Within DFT-LDA, trigonal ordered SnSe0.5Te1.5 in P3m1 (remark: doubtful: it includes the strain energy of another functional's geometry) is found to have an enthalpy of formation of -0.08 eV per atom.
Within PBE+rVV10L, hexagonal Pd4GePb in P-6m2 (remark: doubtful: it includes the strain energy of another functional's geometry) is found to have an enthalpy of formation of -0.27 eV per atom.
Within GGA-PBE, hexagonal Y3KS3TeSe in P-6 (remark: doubtful: it includes the strain energy of another functional's geometry) is found to have an enthalpy of formation of -1.39 eV per atom.
Within GGA-PBE, ZrNbC2 in R-3m is found to have an enthalpy of formation of -0.81 eV per atom.
Within revPBE, ScGa2AlO6 in R3 is found to have an enthalpy of formation of -2.33 eV per atom.
Within SCAN, cotunnite-type calcium fluoride (remark: doubtful: it includes the strain energy of another functional's geometry) is found to have an enthalpy of formation of -4.20 eV per atom. Measurements on CaF2 (Fm-3m) find a formation enthalpy of -1220 kJ/mol (298 K, thermochemical tables).
Within GGA-PBEsol, orthorhombic SnPbCd in Fmmm is found to have an enthalpy of formation of 0.05 eV per atom.
Zr2WMoN4 in Cm was studied in DFT-LDA (remark: doubtful: it includes the strain energy of another functional's geometry), where its enthalpy of formation equals -1.26 eV per atom.
Within r²SCAN, cubic ordered Ge0.5Sn0.5O2 in F-43m (remark: doubtful: it includes the strain energy of another functional's geometry) is found to have an enthalpy of formation of -1.49 eV per atom.
Within GGA-PBEsol, trigonal CrWN2 in P3m1 is found to have an enthalpy of formation of -0.42 eV per atom.
Within TPSS, monoclinic NbZrO4 in P21 (remark: doubtful: it includes the strain energy of another functional's geometry) is found to have an enthalpy of formation of -2.99 eV per atom.
Sn2ZnO3 in Immm was studied in GGA-PBE, where its enthalpy of formation equals -1.07 eV per atom.
Within PET-OMat-S (machine-learned potential), Cd6STe5 in Cm is found to have an enthalpy of formation of -0.47 eV per atom.
Within SevenNet-l3i5 (machine-learned potential), L12 triiron aluminide is found to have an enthalpy of formation of -0.26 eV per atom. In the lab, Fe3Al (Fm-3m) shows a formation enthalpy of -78 kJ/mol (assessed experimental data).
Within GGA-PBEsol, tetragonal PtCoRuSi6 in I4mm is found to have an enthalpy of formation of -0.49 eV per atom.
trigonal Al3Ga3PSb5 in P3m1 was studied in PET-MAD-S 1.6 (machine-learned potential), where its enthalpy of formation equals -0.28 eV per atom.
Within PBE+U, cubic CrKF4 in Fd-3m is found to have an enthalpy of formation of -2.73 eV per atom.
Within RPBE, wurtzite zinc sulfide in P63mc is found to have an enthalpy of formation of -0.78 eV per atom. Measurements on ZnS (sphalerite, F-43m) find a formation enthalpy of -205.98 kJ/mol (298.15 K).
orthorhombic BSb3As4 in Amm2 was studied in DFT-LDA (remark: doubtful: it includes the strain energy of another functional's geometry), where its enthalpy of formation equals 0.26 eV per atom.
monoclinic HfAu2S3 in Cc was studied in PET-OMat-S (machine-learned potential), where its enthalpy of formation equals -0.68 eV per atom.
Within LAK, YNbO4 in Cmmm is found to have an enthalpy of formation of -3.40 eV per atom.
Within GGA-PBE, tetragonal Zn3SnS4 in P4/mmm is found to have an enthalpy of formation of -0.40 eV per atom.
Within PET-OMat-S (machine-learned potential), Ni4BC in I422 is found to have an enthalpy of formation of 0.10 eV per atom.
trigonal Sc2Ge2Te5 in P-3m1 was studied in GGA-PBE (remark: doubtful: it includes the strain energy of another functional's geometry), where its enthalpy of formation equals -0.67 eV per atom.